DFT results

With r²SCAN+rVV10, we obtain for CaLa2B2N4 [No. 71] a net moment of 0.00 μB per atom.
With the study of doping limits (r²SCAN, against HSE06's band edges), we obtain for Ag2CdSnS4 [No. 82] a n-type doping limit below the conduction-band bottom of 0.035 eV.
With HSE, we obtain for olivine-type Ca2SiS4 a calculated least direct gap of 4.25 eV.
With r²SCAN, we obtain for SrRhGa6 [P4/mmm] an adsorption energy of O by r2SCAN of -1.03 eV and an adsorption energy of CO by r2SCAN of -1.41 eV.
With r²SCAN, we obtain for Sb24BAs7S48 [Cm] a calculated band gap with spin-orbit coupling of 1.17 eV.
With HSE, we obtain for chalcopyrite CuAlTe2 a volume of 27.7 Å³ per atom.
With r²SCAN+rVV10, we obtain for Cs2UF7 [No. 14] (remark: the magnetic order is undecided) a largest atomic moment of 0.87 μB, a magnetisation of 0.06 T and a lead of parallel spins over the best other order of 0.0 meV per magnetic atom.
Calculations on alpha-PbO2 [Pbcn] with r²SCANh yield a volume of 13.5 Å³ per atom. Measurements on it find a volume of 13.49 Å³/atom (diffraction).
With HSE06+D3, we obtain for Ag2Ga2Se3S [No. 5] a calculated least direct gap of 1.75 eV, a density of 5.62 g/cm³ and an energy above competing phases of 2 meV/atom.
With GGA-PBEsol, we obtain for Ti4Nb3Mo2 (012) [No. 2] a surface energy of 2.44 J/m².
Calculations on Mg7Al22O40 [No. 8] with r²SCAN yield a hole self-trapping energy of 1.163 eV and a depth of the self-trapped hole's level of 2.51 eV.
Calculations on cubic BAs (110) with HSE06, as a correction to r²SCAN+rVV10 yield an ionisation energy by HSE06 of 5.44 eV and an electron affinity by HSE06 of 3.61 eV.